Simulation summary

At the r2SCAN+rVV10 level, the (010) surface of MgZnO2 [Pmc21] shows a semilocal ionisation energy of 6.71 eV and a semilocal electron affinity of 4.08 eV.
According to HSE06 hybrid DFT, NaCa13Cm(O2)15 [I4] has a theoretical band gap of 5.19 eV.
At the r2SCAN+rVV10 level, CdI2-type germanium disulphide shows a bulk modulus of 42 GPa. As measured, GeS2 (amorphous) has a bulk modulus of 13.5 GPa.
At the r2SCAN meta-GGA level, Os2B3 [P63/mmc] shows a bulk modulus of 356 GPa. Experimentally, Os2B3 (P63/mmc) has a bulk modulus of 402 GPa (295 K, energy-dispersive XRD in a Paris-Edinburgh cell to 5.4 GPa).